DFT results

Calculations on cubic Ba4Au3Ge20 (Pm-3n) with rVV10 yield a volume of 25.1 Å³/atom. As measured, Ba4Au3Ge20 (Pm-3n) has a volume of 23.32 Å³/atom (diffraction).